Simulation summary

compound, symmetry, theory, shear modulus [GPa], Young's modulus [GPa], experiment
tetragonal niobium germanide (NbGe₂), "I4/mmm, tetragonal", DFT-r2SCAN, 124, 292, -
orthorhombic calcium copper germanide (CaCu₆Ge₂), "Cmcm, orthorhombic", DFT-r2SCAN, 30, 81, -
ZnC2O4, P21/c, r²SCAN+rVV10, 40, 98, -
orthorhombic NaNiSbO₄, "Imma, orthorhombic", DFT-r2SCAN, 44, 117, -
monoclinic strontium yttrium niobium oxide (Sr₂YNbO₆), "P2₁/c, monoclinic", DFT-r2SCAN, 78, 198, -
hexagonal Sc₂(SeO₃)₃, "P6₃/m, hexagonal", DFT-r2SCAN, 13, 31, -
hexagonal titanium aluminum carbide (Ti₃AlC₂), "P6₃/mmc, hexagonal", DFT-r2SCAN, 138, 326, "shear modulus 124 GPa (295 K, pulse-echo ultrasound), Young's modulus 297 GPa"
tetragonal strontium nickel niobium oxide (Sr₂NiNbO₆), "I4/m, tetragonal", DFT-r2SCAN, 67, 177, -
hexagonal tantalum niobium telluride (TaNb₃Te₈), "P-6m2, hexagonal", r²SCAN+rVV10, 22, 54, -
monoclinic zirconium niobium carbide (Zr₅NbC₃), "C2/m, monoclinic", DFT-r2SCAN, 93, 237, -
orthorhombic Ba₂MgAsP, "Cmc2₁, orthorhombic", DFT-r2SCAN, 24, 60, -
chalcopyrite ZnSiAs₂, "I-42d, tetragonal", r²SCAN+rVV10, 49, 121, -
tetragonal intermetallic CaLa₂Bi₂, "P4/mbm, tetragonal", DFT-r2SCAN, 31, 77, -
Ag4Cd3Sn, Pmma, DFT-r2SCAN, 22, 59, -
monoclinic intermetallic TiW₄, "C2/m, monoclinic", DFT-r2SCAN, 109, 287, -
rhombohedral Sb, -, r²SCAN+rVV10, 27, 66, "shear modulus 20 GPa (trigonal), Young's modulus 78.5 GPa (A7)"
orthorhombic lithium niobium oxide (LiNb₂O₅), "Cmcm, orthorhombic", DFT-r2SCAN, 50, 134, -
rhombohedral calcium tin oxide (Ca₂Sn₃O₈), "R-3m, rhombohedral", DFT-r2SCAN, 56, 145, -
hexagonal copper indium germanide (Cu₆InGe), "P-6m2, hexagonal", r²SCAN+rVV10, 49, 133, -
PuGaSb2, C2221, DFT-r2SCAN, 37, 94, -
rhombohedral SiTe, "R3m, rhombohedral", r²SCAN+rVV10, 39, 88, -
tetragonal CaHI, "P4/nmm, tetragonal", r²SCAN+rVV10, 17, 42, -
triclinic Si₂C₂H₃Cl₅, "P-1, triclinic", DFT-r2SCAN, 2, 6, -
FeCo2Sn3, Pmma, DFT-r2SCAN, 53, 135, -
La8RhGe5, I-4, DFT-r2SCAN, 24, 63, -
monoclinic Pb₂(SO₄)F₂, "C2/c, monoclinic", r²SCAN+rVV10, 21, 58, -
w-AlN, -, DFT-r2SCAN, 133, 329, "shear modulus 131 GPa, Young's modulus 345 GPa (hexagonal)"
hexagonal Hf₃C₂S, "P6₃/mmc, hexagonal", DFT-r2SCAN, 145, 349, -
rhombohedral intermetallic MgNi₄Ga₃, "R-3m, rhombohedral", DFT-r2SCAN, 56, 150, -
L12 Cu₃Au, -, DFT-r2SCAN, 53, 142, "Cu3Au (fcc, Fm-3m): Young's modulus 114.74 GPa (polycrystal)"
monoclinic Ga₂Si₂O₇, "C2/c, monoclinic", DFT-r2SCAN, 72, 182, -
CsY2F7, Cmmm, DFT-r2SCAN, 30, 79, -